Calculated properties

formula  space group  system  theory  remark  result  expt.
AsClInLu  -  neutral V_Cl defect in a sheet, 36-atom cell  PBEsol  -  calculated widest DOS gap near the Fermi level EF 0.859 eV; calculated gap between the highest occupied and lowest unoccupied levels 0.300 eV  -
CsCl-type CsI  Pm-3m  -  HSEsol  -  calculated widest DOS gap near the Fermi level EF 4.521 eV; calculated gap between the highest occupied and lowest unoccupied levels 4.521 eV  band gap = 6.2 eV
Ga4AlAs5  Imm2  -  PBEsol  -  calculated widest DOS gap near the Fermi level EF 0.657 eV; calculated gap between the highest occupied and lowest unoccupied levels 0.657 eV  Al0.2Ga0.8As (alloy, F-43m): band gap = 1.7 eV (film, host layers of quantum well solar cell)
HfO8Sn3  No. 47  -  HSEsol  -  calculated widest DOS gap near the Fermi level EF 3.252 eV; calculated gap between the highest occupied and lowest unoccupied levels 3.252 eV  -
HfZr3O8  Pmm2  V substituting for Zr (site 2 of 2), 1 in 6  PBE0  doubtful  calculated widest DOS gap near the Fermi level EF 3.639 eV  -
ClF5Li6  No. 10  O_F defect (site 2 of 3), 1 in 10  revPBE  -  calculated widest DOS gap near the Fermi level EF 5.415 eV; calculated gap between the highest occupied and lowest unoccupied levels 0.000 eV  -
BiSb3Te6  No. 8  P_Te defect (site 4 of 6), 1 in 18  r2SCAN+D3(BJ)  -  calculated widest DOS gap near the Fermi level EF 0.382 eV; calculated gap between the highest occupied and lowest unoccupied levels 0.000 eV  undoped BiSb3Te6 (alloy, R-3m): band gap = 0.17 eV (FTIR absorption edge)
hafnium zirconate (HfZrO4)  No. 88  -  r2SCANh  -  calculated widest DOS gap near the Fermi level EF 5.748 eV; calculated gap between the highest occupied and lowest unoccupied levels 5.748 eV  -
As2Ba2Se5  No. 4  neutral V_As defect (site 4 of 4), 36-atom cell  HSE06@PBE  -  calculated widest DOS gap near the Fermi level EF 0.800 eV; calculated gap between the highest occupied and lowest unoccupied levels 0.595 eV; net magnetic moment of the simulation cell (spin only) 0.996 μ_B; maximum local spin moment 0.134 μ_B  undoped As2Ba2Se5 (monoclinic As2Ba2Se5 type, P21): band gap = 1.45 eV (powder, diffuse reflectance)
CdS3SeZn3  No. 8  -  HSE06  -  calculated widest DOS gap near the Fermi level EF 2.623 eV; calculated gap between the highest occupied and lowest unoccupied levels 2.623 eV  -
Br3IMg2  No. 156  S_I defect, 25% S  PBE+D3(BJ)  doubtful: the moment doesn't fit the electron count, so bands are partly filled on this k-mesh  calculated widest DOS gap near the Fermi level EF 3.181 eV; calculated gap between the highest occupied and lowest unoccupied levels 0.000 eV  -
potassium palladium(II) chloride (K2PdCl4)  No. 123  neutral V_Pd defect, under +0.75% of biaxial strain in the (001) plane, 28-atom cell  LDA  doubtful: the moment doesn't fit the electron count, so bands are partly filled on this k-mesh  calculated widest DOS gap near the Fermi level EF 2.134 eV; calculated gap between the highest occupied and lowest unoccupied levels 0.000 eV  undoped K2PdCl4 (P4/mmm): optical gap = 1.83 eV (single crystal, 8 K, optical absorption)
GeO6Si2  No. 5  -  PBE0@PBE  -  calculated widest DOS gap near the Fermi level EF 7.281 eV; calculated gap between the highest occupied and lowest unoccupied levels 7.281 eV  -
Ge5Si3  No. 215  -  HSEsol  -  calculated widest DOS gap near the Fermi level EF 0.815 eV; calculated gap between the highest occupied and lowest unoccupied levels 0.815 eV  -
silver plumbite (Ag2PbO2)  No. 15  N_O defect, 25% N  PBE  doubtful: the moment doesn't fit the electron count, so bands are partly filled on this k-mesh  calculated widest DOS gap near the Fermi level EF 0.985 eV; calculated gap between the highest occupied and lowest unoccupied levels 0.000 eV  -
Mo2SSe2Te  No. 156  -  r2SCAN+D3(BJ)  -  calculated widest DOS gap near the Fermi level EF 0.590 eV; calculated gap between the highest occupied and lowest unoccupied levels 0.590 eV  -
SSe3W2  No. 156  As_Se defect (site 3 of 3), 16.7% As  rev-vdW-DF2  -  calculated widest DOS gap near the Fermi level EF 0.518 eV; calculated gap between the highest occupied and lowest unoccupied levels 0.000 eV  -
GaInP2  No. 156  neutral V_In defect, 36-atom cell  r²SCAN  -  calculated widest DOS gap near the Fermi level EF 0.979 eV; calculated gap between the highest occupied and lowest unoccupied levels 0.000 eV  undoped GaInP2 (phase not stated): band gap = 1.8 eV
AlAs3Ga5P3  No. 25  neutral Ga_P defect (site 1 of 3), 24-atom cell  PBE+D3(BJ)  -  calculated widest DOS gap near the Fermi level EF 0.666 eV; calculated gap between the highest occupied and lowest unoccupied levels 0.000 eV  -
GaIn3Se4  No. 156  -  HSE06@PBE  -  calculated widest DOS gap near the Fermi level EF 0.957 eV; calculated gap between the highest occupied and lowest unoccupied levels 0.957 eV  -
Al2SeTe  No. 156  I_Te defect (site 1 of 2), 1 in 8  HSE06  doubtful: the run may have ended in a false, metastable or unconverged electronic or spin state  calculated widest DOS gap near the Fermi level EF 0.714 eV; calculated gap between the highest occupied and lowest unoccupied levels 0.000 eV; net magnetic moment of the simulation cell (spin only) 0.500 μ_B; maximum local spin moment 0.026 μ_B  -
MgZn2O3  Cm  neutral Mg vacancy (site 1 of 2), 36-atom cell  PBEsol  doubtful: the moment doesn't fit the electron count, so bands are partly filled on this k-mesh  calculated widest DOS gap near the Fermi level EF 1.489 eV; calculated gap between the highest occupied and lowest unoccupied levels 0.000 eV  MgZn2O3 (alloy, P63mc): band gap = 3.99 eV (film, optical transmission)
HAlO2  Pmn21  -  PBEsol  -  calculated widest DOS gap near the Fermi level EF 6.033 eV; calculated gap between the highest occupied and lowest unoccupied levels 6.033 eV  -
As2Sb2SeTe5  No. 8  neutral As_i defect, 30-atom cell  LDA  -  calculated widest DOS gap near the Fermi level EF 0.294 eV; calculated gap between the highest occupied and lowest unoccupied levels 0.000 eV  -
Al5GaN6  No. 157  Zn_Al defect (site 2 of 2), 20% Zn  optB88-vdW  -  calculated widest DOS gap near the Fermi level EF 3.539 eV; calculated gap between the highest occupied and lowest unoccupied levels 0.000 eV  -
GeSi3O8  C2  neutral O interstitial, 24-atom cell  PBEsol  -  calculated widest DOS gap near the Fermi level EF 3.913 eV; calculated gap between the highest occupied and lowest unoccupied levels 3.913 eV  -
AlAs  Cmc21  under -1% of biaxial strain in the (10-10) plane  HSE06@PBE  -  calculated widest DOS gap near the Fermi level EF 2.254 eV; calculated gap between the highest occupied and lowest unoccupied levels 2.254 eV  unstrained AlAs (phase not stated): band gap = 2.2 eV (at 0 or 4 K)
orthorhombic lanthanum orthotantalate  -  -  HSE06@PBE  -  calculated widest DOS gap near the Fermi level EF 5.296 eV; calculated gap between the highest occupied and lowest unoccupied levels 5.296 eV  -
MgO2Zn  No. 12  Ga_Zn defect (site 2 of 2), 1 in 6  r²SCAN  -  calculated widest DOS gap near the Fermi level EF 2.284 eV; calculated gap between the highest occupied and lowest unoccupied levels 0.000 eV  MgO2Zn (alloy, P63mc): band gap = 4.5 eV (film)
Mo2SSe3  No. 156  -  rev-vdW-DF2  -  calculated widest DOS gap near the Fermi level EF 0.752 eV; calculated gap between the highest occupied and lowest unoccupied levels 0.752 eV  -
MoSeS  P-3m1  under +3.6% of biaxial strain in the (0001) plane (on the ordered crystal's own axes)  rev-vdW-DF2  -  calculated widest DOS gap near the Fermi level EF 0.457 eV; calculated gap between the highest occupied and lowest unoccupied levels 0.457 eV  MoSeS (P3m1): optical gap = 1.68 eV (film, 1 layer, photoluminescence)
Al2NP  No. 156  Ga_Al defect (3-fold site), under -0.5% of biaxial strain in the (0001) plane (on the ordered crystal's own axes), 1 in 18  PBE  -  calculated widest DOS gap near the Fermi level EF 0.214 eV; calculated gap between the highest occupied and lowest unoccupied levels 0.000 eV  -